Simulation summary

1. cuprous chromite (CuCrO2) (No. 12), pressure: 20 GPa: PBE+U highest spin moment of any atom 2.264 μ_B; vs lab value: CuCrO2 (R-3m): ordered moment 2.8 μB (for Cr, give or take 0.2, the largest moment of an elliptical helix, at 5 K, by neutron diffraction, on a single crystal)